Computed values

orthorhombic YSc₃InN₅ [Cmcm]
functional: GGA-PBEsol
conduction-band effective mass: 0.28 m₀

hexagonal MoVP₂I₂ [P6̄m2], 0.5 GPa
functional: rev-vdW-DF2
average volume per atom: 23 Å³/atom

LaB2 [P6/mmm]
functional: GGA-PBE
calculated band gap: 0.0 eV

monoclinic InGa₃PAs₃ [Pm], uniaxial strain ε = -2.25% along [010]
functional: MACE-MPA-0+D3(BJ) (machine-learned potential)
average volume per atom: 23 Å³/atom

tetragonal BaSnZr₂O₆ [P4/mmm]
functional: GGA-PBEsol
average volume per atom: 14 Å³/atom

rocksalt ZrN [Fm3̄m]
functional: GGA-PBEsol
DOS near EF (about ±0.2 eV): 0.324 states/eV per atom
average Fermi velocity: 10.41 10⁵ m/s

trigonal MoSiC₂ [P3m1]
functional: GGA-PBE
remark: without LO-TO splitting
highest-frequency Γ mode without LO–TO splitting: 760 1/cm

trigonal TiTaWCo₉ [P3m1], uniaxial strain ε = +1.2% along [0001]
functional: GGA-PBEsol
DOS near EF (about ±0.4 eV): 1.085 states/eV per atom
E_strain: 2.284 meV atom⁻¹
σ (uniaxial, tension positive): 5.577 GPa

SnF2 [P41212], +0.8% uniaxial strain along [100]
functional: HSE
calculated Eg (direct): 4.959 eV

orthorhombic Sc₂TiFe₂Ge₃ [Cmcm]
functional: GGA-PBE
maximum site-projected spin moment: 0.010 μB

YSc2InN4 [R3m], -2.4% biaxial strain in the (0001) plane
functional: GGA-PBEsol
perpendicular strain ε⊥ along the (0001) normal: 1.305 %

HgZn2S3 [P63mc]
functional: Stillinger-Weber (force field)
remark: without LO-TO splitting
highest-frequency Γ mode without LO–TO splitting: 456 1/cm

trigonal InGaAl₂N₄ [P3m1]
functional: MACE-MPA-0 (machine-learned potential)
average volume per atom: 12 Å³/atom

TiP-type MoC
functional: r²SCAN
remark: doubtful
DOS(EF): 0.330 states/eV per atom

trigonal Fe₅Co [P3̄m1], -0.8% biaxial strain parallel to (0001)
functional: r²SCAN
DOS near EF (about ±0.2 eV): 0.776 states/eV per atom
near-EF spin polarization: -67.11 %
maximum site-projected spin moment: 2.725 μB

trigonal Cu₂AlGaO₄ [P3̄m1]
functional: vdW-DF-C09
calculated band gap: 1.4 eV
expt.: CuAl0.5Ga0.5O2 (alloy, R-3m): band gap 2.84 eV (optical absorption)

hexagonal InBi [P6₃/mmc]
functional: MACE-MPA-0 (machine-learned potential)
remark: doubtful: it relaxed to a cell whose proportions differ from the given one's by over 8%
bulk modulus K: 39 GPa

rhombohedral AlCu [R3̄m], uniaxial strain ε = +1.5% along [0001]
functional: RPBE+D3
DOS near EF (about ±0.2 eV): 0.325 states/eV per atom
average Fermi velocity: 9.254 10⁵ m/s

tetragonal MnFe [P4/mmm]
functional: MEAM (force field)
lowest ω_opt(Γ) (< 0 if imaginary): 135.4 1/cm

tetragonal V₃Re [P4/mmm]
functional: r²SCAN
D_calc: 10.42 g/cc
mean NN distance: 2.599 Å
lattice constant a: 4.240 Å
c: 3.006 Å
average distance from the V site to its 8 nearest neighbors: 2.599 Å

tetragonal SrTiO₃
functional: revTPSS
structural energy difference relative to the P63/mmc form: -48.03 meV atom⁻¹

rhombohedral Ru₄Co [R3̄m], +2.4% biaxial strain parallel to (0001)
functional: GGA-PBE
average volume per atom: 14 Å³/atom

cubic Sr₂HfZrO₆ [Fm3̄m]
functional: revPBE
average volume per atom: 15 Å³/atom

Eu2GeP2 [Ibam]
functional: PBE+U
average volume per atom: 26 Å³/atom